compound	space group	method	calculated band gap [eV]	measured
Rb₂Sb₄S₇	No. 2	HSE06	2.75	-
Li2ZnSiTe4	I-4	HSE06	2.35	-
Na3BO3	P21/c	HSE06	4.83	-
Cd8Se7S	F-43m	HSE06	1.56	-
ZrNI	No. 166	r2SCAN+rVV10	0.97	-
cubic GeTe	-	HSE06	0.42	GeTe (R3m): optical gap = 0.8 eV (crystalline, approximate absorption edge, probably Burstein-shifted above the true gap)
K₂NaAlO₃	No. 12	HSE06	4.53	-
ScNbSi	No. 62	r2SCAN	0.00	-
ordered Zr₀.₅Ti₀.₅Si	No. 26	r2SCAN	0.00	-
InAsO₄·H₂O	No. 2	HSE06	4.35	-
β-SnS	-	r2SCAN+rVV10	0.30	SnS (herzenbergite, Pnma): band gap = 1.1 eV (indirect)
ZnSO₄	No. 82	HSE06	6.69	-
K₂SnAs₂S₆	No. 147	HSE06	1.94	band gap = 1.89 eV (powder, diffuse reflectance)
Ca₂TeO₅	No. 15	HSE06	4.24	-
BCl₃	No. 176	DD-RSH-CAM	8.55	-
ordered Ba₁.₅Sr₀.₅NF	No. 8	HSE06	2.17	-
ordered ZnTe₀.₈S₀.₂	No. 156	HSE06	1.29	-
rutile GeO₂	No. 136	HSE06	3.82	band gap = 4.6 eV (rutile)
Ca2SF2	P-3m1	HSE06	4.76	-
α-SrSiO₃	-	r2SCAN	5.33	-
RbAg₂I₃	No. 63	HSE06	3.19	-
Ca₅Zn₃	No. 140	r2SCAN	0.00	-
FeAl	No. 123	revTPSS	0.00	FeAl (Pm-3m): band gap = 0 eV (metallic, no gap)
Y₃CuGeSe₇	No. 173	r2SCAN	1.48	-